DFT-PBE run on Ir7Mn4P6 in I4/mmm finished: ΔH_f = -0.34 eV atom⁻¹
MACE-MPA-0 (machine-learned potential) run on MnCuRbN2 in P-4m2 finished: lowest zone-center optical phonon frequency (negative if imaginary) = 44.38 cm-1
PET-OMat-S (machine-learned potential) run on B20 MnSi in P213, -0.5% biaxial strain in the (001) plane finished: strain energy = 0.636 meV atom⁻¹, direction-averaged in-plane stress σ_ip (positive for tension) = -1.794 GPa
PET-OMAD-S (machine-learned potential) run on ordered Mg0.75Zn0.25S in Cm finished: cell volume per atom = 21.7 A^3/atom
PBE0@PBE run on GeSi2O6 in C222, +1.6% uniaxial strain along [001] finished: computed VBM–CBM gap = 7.12 eV
MACE-MPA-0 (machine-learned potential) run on NbSrO2S in P4/mmm finished: cell volume per atom = 16.7 A^3/atom
DFT-HSE06 run on rutile-type ZrO2 finished: computed VBM–CBM gap = 5.18 eV [measured: ZrO2 (phase not stated): band gap = 5.6 eV (nominal reported gap)]
PET-MAD-S 1.6 (machine-learned potential) run on ordered In0.5Ga0.5Se, ultrathin sheet, +3.2% uniaxial strain along the shortest lattice vector, other dimensions fixed finished: strain energy = 6.345 meV atom⁻¹, in-plane uniaxial stress (+ tensile, − compressive) = 1.855 N/m
DFT-PBEsol run on GeSb2SeTe3, sheet, +2% uniaxial strain along a shortest lattice vector (remark: doubtful) finished: VBM depth below vacuum = 5.82 eV
rev-vdW-DF2 run on WSiC2 in P3m1, P3m1-ordered, unlike-pair fraction 25% finished: computed VBM–CBM gap = 0.00 eV
DFT-PBEsol run on ordered W0.5Mo0.5Se2 in P-3m1, -1.5% isotropic strain within the (0001) plane finished: computed VBM–CBM gap = 0.88 eV [measured: W0.5Mo0.5Se2 (monolayer, P63/mmc): optical gap = 1.65 eV (monolayer, 12 K, photoluminescence)]
DFT-PBE run on Ti3ZnLa2O10 in I-4m2, +1% isotropic strain within the (001) plane finished: a = 3.879 angstrom, c = 27.01 angstrom, ρ_calc = 5.285 g/cm^3, average nearest-neighbor distance = 1.995 angstrom, minimum first-shell distance around La = 2.506 angstrom, distance from lanthanum to the furthest atom in its first coordination sphere = 2.923 angstrom
TPSS run on AlPt in P3m1 finished: computed VBM–CBM gap = 0.00 eV [measured: AlPt (P213): band gap = 0 eV (a metal, no gap)]
DFT-PBEsol run on ordered Sb2Se0.75Te0.25 in P3m1, -2.4% isotropic strain within the (0001) plane finished: strain energy = 7.490 meV atom⁻¹, direction-averaged in-plane stress σ_ip (positive for tension) = -1.874 GPa
DFT-PBEsol run on MnPt2Se3 in P-3m1 finished: ΔH_f = -0.23 eV atom⁻¹
HSE06@PBE run on ordered Ge0.25Si0.75 in C2/m, -1.5% axial strain in the [100] direction (remark: doubtful: the k-points may have missed a band edge, or a crossing of bands) finished: computed VBM–CBM gap = 1.03 eV
MS2 run on Zr2CN in R-3m finished: cell volume per atom = 12.5 A^3/atom
SCAN run on Cu2Al3Rh in P4mm, at 1.5 GPa finished: electronic DOS in a window of about ±0.2 eV centered on the Fermi energy = 0.346 states/eV per atom
MACE-MPA-0 (machine-learned potential) run on Mg4SSeTe2 in P3m1 finished: cell volume per atom = 29.7 A^3/atom
SevenNet-0+D3(BJ) (machine-learned potential) run on ordered K0.5Li0.5BiO3 in R3 finished: ΔH_f = -1.22 eV atom⁻¹
WC run on In2Al4P3As3 in Cm finished: ΔH_f = -0.41 eV atom⁻¹
DFT-PBE run on MoFeSi2 in P21, +4.5% shear, axes [010] and [100] finished: electronic DOS in a window of about ±0.2 eV centered on the Fermi energy = 0.759 states/eV per atom, near-E_F spin polarization = -0.50 %, maximum local spin moment = 0.655 Bohr magnetons
DFT (LDA) run on MgCdSn3Se5 in Cm finished: cell volume per atom = 24.1 A^3/atom
DFT (LDA) run on ZnNi in P-6m2 finished: ΔH_f = -0.18 eV atom⁻¹
mBJ run on Na6AsPSe8 in P-4, -0.75% isotropic strain within the (001) plane finished: computed min. direct gap = 1.450 eV
PET-MAD-S 1.6 (machine-learned potential) run on InSc2N3 in Immm, at 4 GPa finished: lowest zone-center optical phonon frequency (negative if imaginary) = 156.1 cm-1
PET-OMat-S (machine-learned potential) run on LaFe3Si2 in P6/mmm (remark: not the ground state) finished: bulk elastic modulus = 118 GPa
GLLB-SC run on zinc-blende GaP, -1% isotropic strain within the (110) plane finished: electron effective mass = 0.34 m_e [measured: GaP (F-43m): electron mass = 0.25 m_e (n-type, cyclotron mass, B along [100], pulsed-field cyclotron resonance)]
DFT-PBE run on Ni3ZnN in Pm-3m finished: ΔH_f = -0.15 eV atom⁻¹
SCAN run on NbTiN2 in P4/mmm, +1.6% strain along [001], no Poisson relaxation (remark: doubtful: the k-mesh, or the interpolation on it, may be too coarse) finished: electronic DOS in a window of about ±0.2 eV centered on the Fermi energy = 0.473 states/eV per atom, mean Fermi speed = 7.544 10⁵ m/s
DFT-PBEsol run on Al2ScLuO6 in P21/c finished: hole eff. mass (directional harmonic avg.) = 1.051 m_e
DFT-HSE06 run on beta-InSe finished: computed VBM–CBM gap = 0.98 eV [measured: band gap = 1.27 eV (300 K, optical absorption)]